First-principles data

- La2Tm3Ru2 [P-1]: r2SCAN density 8.79 g/cm³, energy above competing phases 20 meV/atom, states at Fermi level 0.80 per eV per atom
- ThCu2P2 [P-3m1]: r2SCAN bulk modulus 117 GPa
- BeGa2Si2O8 [I4_1/acd]: DD-RSH-CAM with spin-orbit coupling calculated excess of the least direct gap over the band gap by DD-RSH-CAM 0.08 eV
- YHf2Ir2 [I4/mmm]: r2SCAN energy of formation -0.89 eV/atom
- Li2TlBiMgSe4 [R3m]: r2SCAN density 5.67 g/cm³, energy above competing phases 30 meV/atom, cohesive energy 3.15 eV/atom
- Li5Cd2N3 [R-3m]: r2SCAN volume 11.7 Å³/atom
- Cu8Al [P-31m]: r2SCAN bulk modulus 155 GPa
- ordered Hf0.875Zr0.125O2 [I-4m2]: r2SCAN density 9.94 g/cm³, energy above competing phases 45 meV/atom, cohesive energy 7.74 eV/atom
- NaSbSe2(101) surface [P2_1/c]: r2SCAN+rVV10 surface energy 0.32 J/m2
- LiMnPd14S16 [C2]: r2SCAN shear modulus 31 GPa, Young's modulus 84 GPa
- Y8Co4PdSi4I7 [R3m]: r2SCANh (remark: the magnetic order is undecided) largest atomic moment 1.53 μB, magnetisation 0.02 T, lead of parallel spins over the best other order -45 meV per magnetic atom
- B2AsP(130) surface [Pmc2_1]: r2SCAN+rVV10 surface energy 1.69 J/m2
- Ag2Ta2O7 [Fd-3m], (331) surface: r2SCAN surface energy 0.98 J/m2
- HfZrO4 [P-4m2]: r2SCAN shear modulus 63 GPa, Young's modulus 172 GPa
- ordered CaSe0.5S0.5 [R3m]: HSE06 calculated band gap 2.83 eV
- BSCl [P3m1]: optB86b-vdW volume 16.7 Å³/atom
- K27Li5Si32 [R3]: derived from HSE06, and from the study of doping limits (r2SCAN, against HSE06's band edges) span between the two doping limits -0.26 eV
- LiAlGeO4(001) surface [P4_122]: r2SCAN ionization energy 6.64 eV
- Sr19O18(O2) [P4/n]: r2SCAN energy of formation -2.82 eV/atom
- BiSeI [P3m1]: rev-vdW-DF2 density 6.63 g/cm³, energy above competing phases -12 meV/atom; vs experimental value: BiSeI (Pnma): density 7.16 g/cm³ (298 K, X-ray)
- AgTa2Se4 [Pmm2]: r2SCAN net moment 0.00 μB/atom
- LiSrCaMg2AlN4 [P2/m]: DD-RSH-CAM with spin-orbit coupling calculated band gap 4.07 eV
- Hf2TaPbB4 [Immm]: r2SCAN volume 13.5 Å³/atom
- ordered Ni4Ga0.5Al0.5 [R-3m]: r2SCAN energy above competing phases 25 meV/atom, states at Fermi level 0.83 per eV per atom
- KTh2(AsO4)3 [C2/c]: r2SCAN energy of formation -2.45 eV/atom
- SrCo3Rh3As4 [P-6m2]: r2SCAN shear modulus 72 GPa, Young's modulus 188 GPa
- Bi12HfO20 [R3]: HSE06 calculated band gap 3.50 eV
- NaGaTe2 [I-42d]: r2SCAN+rVV10 density 4.39 g/cm³, energy above competing phases 19 meV/atom, cohesive energy 2.98 eV/atom
- rock-salt TiC [Fm-3m]: PBEsol shear modulus 190 GPa, Young's modulus 461 GPa; vs experimental value: shear modulus 182 GPa (isotropic average of measured elastic constants), Young's modulus 451 GPa (fcc)
- CaSnN2 [I4_1/amd]: HSE06 net moment 0.00 μB/atom
- Ba3VSe5 [Pnma]: r2SCAN+rVV10 net moment 0.00 μB/atom
- ThScAl [I4/mmm]: r2SCAN bulk modulus 66 GPa